AlBO3 (R-3c): theory against experiment

### Volume
| source | value | notes |
|---|---|---|
| r2SCAN meta-GGA | 7.06 Å³/atom | calculated |
| lab | 7.91 Å³/atom | diffraction |